Within PW91, hexagonal ReB2 (at p = 6 GPa) is found to have a N(E) within ~0.2 eV of EF of 0.209 states/eV per atom.
Within PBEsol, CO2 [P6_222] (at p = 6 GPa) (remark: doubtful) is found to have a reciprocal of the direction-averaged inverse hole effective mass of 1.650 m0.
Within PBE, the Pt-Zn-Ag compound Pt2ZnAg [P4/mmm] (-1% (001) biaxial strain) (remark: doubtful) is found to have a N(E) within ~0.2 eV of EF of 0.507 states/eV per atom, a Fermi-surface average of vF of 5.300 10⁵ m/s and a strain energy of 2.086 meV/atom.
NaBiO3 [C2/m] was studied in LDA, where its formation energy equals -1.2 eV per atom.
Within LAK, Rh2InGe3 [Fmm2] is found to have a N(E) within ~0.2 eV of EF of 0.418 states/eV per atom.
A 2D sheet of WSeTe (under an in-plane biaxial strain of +1.5%) was studied in MACE-MPA-0 (machine-learned potential) (remark: without LO-TO splitting), where its highest-frequency Γ mode without LO–TO splitting equals 257 cm⁻¹.
Within PBEsol, the Ta-Co compound TaCo7 [P4/mmm] (using the MnCo7 cell parameters) is found to have a mean nearest-neighbor separation of 2.388 angstrom and a ⟨d⟩ from the Ta site to its 12 NNs of 2.493 angstrom.
Within SevenNet-0+D3(BJ) (machine-learned potential), Bi2Te2Se [R-3m] (-3% (0001) biaxial strain) is found to have a cell volume per atom of 31 A^3/atom.
Within PBEsol+D3, orthorhombic tridymite (SiO2) [C222_1] (uniaxial [100] strain of -0.75%) is found to have a cell volume per atom of 13 A^3/atom. In experiments on unstrained SiO2 (C2221), the volume is 15.08 Å³/atom (diffraction).
Within PBE, PbZrNAs [P3m1] is found to have a N(E) within ~0.2 eV of EF of 0.415 states/eV per atom and a Fermi-surface average of vF of 6.929 10⁵ m/s.
Al8P3As5 [Pm] (uniaxial [001] strain of -3.6%) was studied in MS2, where its effective mass of electrons equals 0.32 m0.
Within GFN1-xTB (tight binding), indium gallium nitride (InGaN2) [P3m1] (+1.5% (0001) biaxial strain) is found to have a strain energy of 3.150 meV/atom and an avg. in-plane stress (+ = tension) of 2.287 GPa.